First-principles data

GW (G0W0@PBE) run on ZrSn2S6 (P-31m) finished: computed direct gap Eg,dir = 1.737 eV
HISS+SOC run on HgZn2Te3 (Imm2), (010) surface, 6.6 Å film finished: computed direct gap Eg,dir = 2.253 eV
DFT-PBEsol run on ordered In0.5Ga0.5S0.5Se0.5 (Pmn21, orthorhombic) finished: computed direct gap Eg,dir = 1.423 eV
HSE03 run on ordered Hf0.5Zr0.5SSe (C2/m, monoclinic), sheet, 2 layers finished: computed direct gap Eg,dir = 1.334 eV, mh* (harmonic average over directions) = 0.232 m_0
DFT-r2SCAN run on PbCd2STe2 (P3m1), (11-20) surface, 7.0 Å film finished: computed direct gap Eg,dir = 2.027 eV
HSE06@PBE run on ordered Mg0.5Zn0.5O (Pmc21, orthorhombic), (010) face, 11.2 Å film finished: computed direct gap Eg,dir = 3.492 eV [experiment: Mg0.5Zn0.5O (alloy, P63mc): band gap = 4.5 eV (film)]
DFT-r2SCAN run on Sr2CN2F2 (P-3m1, trigonal), (11-20) face, 6.0 Å film finished: computed direct gap Eg,dir = 3.056 eV
DFT-HSE06 run on MgCd2S2Se (Imm2, orthorhombic), (100) face, 6.2 Å film finished: computed direct gap Eg,dir = 2.952 eV
DFT-r2SCAN run on IrBiSe (P213, cubic) finished: computed direct gap Eg,dir = 1.246 eV
DFT-HSE06 run on SrZnSb2 (I4/mmm), (100) surface, 4.4 Å film finished: computed direct gap Eg,dir = 0.842 eV
DFT-HSE06 run on SnTe (Pnma), sheet, 1 layer finished: computed direct gap Eg,dir = 1.113 eV [experiment: SnTe (ferroelectric distorted rock salt, 1 unit cell thick, Fm-3m): band gap = 1.5 eV (few layers, film, 0.63 nm, (001) face, 4.7 K, scanning tunneling spectroscopy)]
HISS run on Heusler TiRu2Si finished: computed direct gap Eg,dir = 1.649 eV